Computed values

wurtzite cadmium telluride | HSE06 | calculated direct band gap: 1.218 eV [observed: CdTe (P63mc): band gap = 1.47 eV (film, UV-Vis absorption)]
cubic zinc telluride | PBE+D3(BJ) | calculated direct band gap: 1.307 eV [observed: band gap = 2.26 eV (cubic, 300 K)]